crystal, symmetry, method, remark, volume per atom [Å3/atom], measured
monoclinic SnGeSb2TeSe4, "Cm, monoclinic", MACE-MPA-0 (machine-learned potential), -, 30, -
tetragonal TiWCu2, "P4mm, tetragonal", DFT-PBE, -, 14, -
rock-salt scandium nitride, "Fm-3m, cubic", BLYP, -, 12, volume 11.39 Å³/atom (diffraction)
ZrTaSi4, F222, DFT-PBEsol, -, 15, -
Y2Sc3Al3N8, Pmm2, PET-OMat-S (machine-learned potential), -, 11, -
TiMoN, Imma, DFT-r2SCAN, -, 12, -
orthorhombic hafnium titanate (HfTiO4), "Pnc2, orthorhombic", PET-OMat-S (machine-learned potential), -, 12, -
orthorhombic BaSrTiSnO6, "Pmm2, orthorhombic", rigid-ion Morse (force field), doubtful, 13, -
hexagonal close-packed aluminum, -, AM05, -, 16, Al (Fm-3m): volume 16.41 Å³/atom (diffraction)
monoclinic SO6I2, "C2/c, monoclinic", DFT (LDA), -, 15, -
monoclinic PtPdSi, "C2/m, monoclinic", SevenNet-l3i5 (machine-learned potential), doubtful, 16, -
tetragonal Cu2BrCl, "P-4m2, tetragonal", DFT-PBEsol, -, 20, -
NbW, Cmme, SevenNet-l3i5 (machine-learned potential), -, 17, -
marshite (copper(I) iodide), -, PET-OMat-S (machine-learned potential), -, 28, volume 27.74 Å³/atom (diffraction)
tetragonal Ta2V3CN4, "I4/mmm, tetragonal", PET-MAD-S 1.6 (machine-learned potential), -, 10, -
HfTiSi2, Pmn21, PET-OMAD-S (machine-learned potential), -, 16, -